How well do first-principles methods describe U3Rh3Sb4 (I-43d)?

Band gap
- experiment: 0 eV (metallic, no gap)
- calculated, hybrid DFT (HSE06): 0.00 eV
- calculated, DFT (PBE): 0.00 eV
- calculated, DFT (r2SCAN): 0.00 eV